Calculated properties

Mg2GeSiN4 (P21), B substituting for Si, 1 in 4 by DFT-PBEsol → net spin moment of the cell 0.999 μB, largest spin moment on one atom 0.170 μB
tantalum diselenide (P6₃/mmc, #194), 2D slab, 1-layer-thick film by r2SCAN+rVV10 → density of states within about 0.2 eV of the Fermi level 0.768 states/eV per atom
Li2LuCl5 (I4/m), (100) surface, 4.0 Å film by DFT-PBE (remark: doubtful: it includes the strain energy of another functional's geometry) → surface energy 0.49 J/m2
InAlPSb (R3m), (11-20) surface, 6.3 Å film by DFT-PBE → ionization energy 4.92 eV
MoSeTe (R3m, #160), 2D slab, 5-layer-thick film by PBE+D3(BJ) (remark: doubtful) → work function 3.39 eV
Mo₂W (Cmmm, #65), (010) surface, 6.6 Å thick by DFT-PBEsol (remark: doubtful: it includes the strain energy of another functional's geometry) → surface energy 3.51 J/m2
SnCuAg, thin (001)-oriented layer, thickness ≈ 13 Å, In substituted for the outermost Sn by DFT-PBE → density of states within about 0.2 eV of the Fermi level 0.439 states/eV per atom
Zr2Ag, (001) film, about 12 Å thick, with Hf for the outermost Zr by WC → work function 3.39 eV
L10 NiCu (P4/mmm), (110) surface, 14.0 Å film by DFT (LDA) → work function 5.22 eV
SiGeO₄ (P1, #1), neutral O monovacancy (V_O) (site 8 of 8), supercell size: 24 atoms by DFT-PBEsol (remark: doubtful) → largest shift of a host atom 0.708 Å
zinc metastannate (C2/m, #12), (001) surface, 7.7 Å thick by HSE06@PBE → calculated band gap 3.10 eV; vs observed: bulk ZnSnO3 (R-3): optical gap 3.7 eV (at an unstated temperature, by optical absorption)
cubic sodium selenoantimonate, neutral Se monovacancy (V_Se), vs. pure elements, 32 atoms/cell by PET-MAD-S 1.6+D3(BJ) (machine-learned potential) → formation energy 0.83 eV